Simulation summary

According to r²SCAN, CuPd2F6 [Pbcn] has a calculated least direct gap of 1.31 eV.
At the r²SCAN+U+rVV10 level, CuFeC2O6 [P-1] shows a calculated least direct gap of 0.71 eV.
Measurements on BN (hexagonal (h-BN), P63/mmc) find a smallest direct gap of 6.4 eV (film, 300 K, photocurrent spectroscopy). According to r²SCAN, zinc blende BN has a calculated least direct gap of 9.54 eV.
At the r²SCAN level, AuZnF3 [P21/m] shows a calculated least direct gap of 0.97 eV.
According to HSE06, Ba2SrSeO6 [Fm-3m] has a calculated least direct gap of 4.57 eV.
At the HSE06 level, VThN3 [R3c] shows a calculated least direct gap of 2.13 eV.
At the r²SCAN+rVV10 level, Bi2Ge2S5 [R-3m] shows a calculated least direct gap of 0.51 eV.
At the HSE06 level, V3Mg2O8 [P63mc] shows a calculated least direct gap of 2.41 eV, a density of 4.01 g/cm³ and an energy above competing phases of 79 meV/atom.
At the r²SCAN level, Sc2ZrTaN5 [Cm] shows a calculated least direct gap of 2.38 eV.
Experiment gives NiO (R-3m) a band gap of 4.0 eV (powder, O K-edge x-ray emission and absorption). At the r²SCAN+U level, NiO [P63/mmc] shows a calculated least direct gap of 3.47 eV.
At the HSE06 level, Mn2AlO6H [Pmn21] shows a calculated least direct gap of 2.57 eV.
According to HSE06, Tl4SiO4 [P42/n] has a calculated least direct gap of 2.66 eV and a calculated band gap with spin-orbit coupling of 2.35 eV.